SnZnO2 [P4mm] | vdW-DF | calculated E_gap 1.63 eV
FePtNi6 [P4/mmm], +2.25% shear strain between [100] and [001] | PBEsol | mean nearest-neighbour distance 2.448 Å | shortest Ni–neighbor distance in the first coordination shell 2.425 Å | largest Ni–ligand distance in the first coordination shell 2.595 Å
In2PSb [P-4m2], P-4m2 order with 50% unlike pairs | PBE | ΔE relative to the Pmm2 configuration -0.036 meV per atom
AlB3N4 [Pmm2, orthorhombic] | r²SCAN+D3(BJ) | calculated E_gap 2.88 eV
FeNi [R-3m] | PBEsol | crystallographic density Dx 8.844 g/cm³ | mean nearest-neighbour distance 2.470 Å | a 2.470 Å | lattice parameter c 12.21 Å | avg. NN distance at the Ni site (12 neighbors) 2.478 Å [measured: FeNi (tetrataenite, P4/mmm): density 8.28 g/cm³]
BaPbZr2O6 [Cm, monoclinic] | SevenNet-l3i5 (machine-learned potential) (remark: without LO-TO splitting) | highest phonon wavenumber at q = 0 (without LO–TO splitting) 680 1/cm
Nb3CN2 [C2/m, monoclinic], +3.6% [001] uniaxial strain, lateral dimensions fixed | r2SCAN | density of states within about 0.4 eV of the Fermi energy 0.380 states/eV per atom | strain energy 21.05 meV per atom | uniaxial tensile stress (negative in compression) 16.17 GPa
RuCo2NiSi8 [R3m, rhombohedral] | SevenNet-0 (machine-learned potential) | average volume per atom 13.5 Å³ per atom
ZnCdGaAl3O8 [R3m, rhombohedral], +1.5% biaxial strain parallel to (0001), zero out-of-plane strain | PBEsol | lowest optical phonon frequency at Γ (imaginary shown as negative) 144.3 1/cm
scandium aluminate [R32, rhombohedral] | optB88-vdW (remark: doubtful) | hole eff. mass (directional harmonic avg.) 1.832 m0
Ga5AlN6 [P3m1, trigonal], -0.5% [11-20] uniaxial strain | PBEsol | hole eff. mass (directional harmonic avg.) 0.522 m0 | strain energy 0.266 meV per atom | uniaxial tensile stress (negative in compression) -1.443 GPa
Ga2PAs [Cm], +2.4% biaxial strain in the (010) plane | PBE0@PBE | calculated smallest valence-to-conduction band gap at the same k-point 1.838 eV [measured: GaP0.5As0.5 (alloy, F-43m): smallest direct gap 2.04 eV (polycrystal, 1e+17 carriers per cm³, 300 K, electroreflectance)]
TiVMoC2 [R3m, rhombohedral] | PBE | density of states within about 0.2 eV of the Fermi energy 0.420 states/eV per atom | direction-averaged ωp 4.056 eV | ωp (basal plane) 4.054 eV | Drude plasma energy ħω_p along the c axis 4.059 eV | direction-averaged ρλ 13.98 10⁻¹⁶ Ω m² | basal-plane ρλ 14.21 10⁻¹⁶ Ω m²
fcc Ca [Fm-3m] | PET-OMat-S (machine-learned potential) | average volume per atom 42.1 Å³ per atom [measured: volume 43.63 Å³/atom (299 K, diffraction)]
BiSbTe3 [C2/m, monoclinic] | PBE+D3(BJ) | average volume per atom 31.8 Å³ per atom
Sc3InN4 [C2/m] | r2SCAN | hole eff. mass (directional harmonic avg.) 0.608 m0